Simulation summary

PbMgS2 (R-3m, #166); r2SCAN; volume 22.0 Å³/atom
ZrMoN2 (Pnma, #62); r2SCAN; volume 11.0 Å³/atom
Pt3Te4 (P-3m1, #164); r²SCAN+rVV10; volume 24.7 Å³/atom; vs measured: Pt3Te4 (R-3m): volume 23.21 Å³/atom (diffraction)
SrCaSn2O6 (Pmc21, #26); HSE06; volume 12.8 Å³/atom
Ga2GeO5 (C2/m, #12); r2SCAN; volume 11.6 Å³/atom
MgZn3Sb4 (P21, #4); r2SCAN; volume 25.4 Å³/atom
LaScP2O2N4 (C2/c, #15); HSE06; volume 11.9 Å³/atom
Au2Al7N7 (P3m1, #156); r2SCAN; volume 11.5 Å³/atom
NaMgTl (P4/nmm); r2SCAN; volume 27.1 Å³/atom
Sc3InS6 (R3); HSE06; volume 21.4 Å³/atom
VO(PO4) (P4/nmm); r2SCAN; volume 11.8 Å³/atom; vs measured: VO(PO4) (Pnma): volume 11.87 Å³/atom (diffraction)
ZrTeSe2 (P21/m); r²SCAN+rVV10; volume 30.3 Å³/atom